Calculated properties

GaAlIn2Sb4 (Cm)
functional: SevenNet-0 (machine-learned potential)
E_form: -0.14 eV/atom

tetragonal W5Fe (P4/mmm)
functional: r2SCAN
computed energy gap: 0.00 eV

monoclinic Hg2Zn4TeSSe4 (C2), [100]–[010] shear strain: +2.4%
functional: PBEsol
computed energy gap: 0.30 eV

rhombohedral K4ZnSb2 (R-3m), +2% (10-10) biaxial strain
functional: HSE06
computed minimum direct band gap: 1.381 eV
strain energy: 3.282 meV per atom
mean in-plane normal stress in the tension-positive convention: 0.578 GPa

monoclinic ZnTe (C2/m)
functional: HSE06+D3(BJ)
computed energy gap: 1.52 eV
measured: ZnTe (F-43m): band gap 2.26 eV

trigonal Ta5Mo (P-3m1)
functional: r2SCAN
a-axis length: 4.634 Å
c lattice constant: 5.674 Å
mass per unit volume: 15.75 g/cm^3
mean nearest-neighbour distance: 2.817 Å

ZnGa2O4 (Imma)
functional: EV93
me*: 0.25 m_e

tetragonal MoNi2Ga (P4/mmm), at the lattice parameters of MoNi2Al
functional: r2SCAN
remark: doubtful
Fermi velocity averaged over the Fermi surface: 3.517 10⁵ m/s

tetragonal Co5PtNi2 (I4/mmm)
functional: r2SCAN
DOS near EF (about ±0.4 eV): 0.864 states/eV per atom
spin polarization ratio near the Fermi energy: -68.54 %
maximum zone-centre vibrational frequency of the computational cell: 288.9 cm^-1
largest local magnetic moment (spin contribution): 2.017 Bohr magnetons
Co3Ni–Pt3Ni mixing energy (Pm-3m endmembers as reference): -4.59 meV per atom

K2NaLiTeSe (I212121)
functional: r2SCAN
remark: doubtful
directional harmonic mean hole mass ⟨1/mh*⟩⁻¹: 0.861 m_e

TaV2 Laves phase (Fd-3m)
functional: PBEsol
volume: 14.6 Å^3/atom
measured: volume 15.29 Å³/atom (diffraction)

MoN (P63/mmc), +0.75% uniaxial strain along [0001]
functional: r2SCAN
average transverse strain: -0.183 %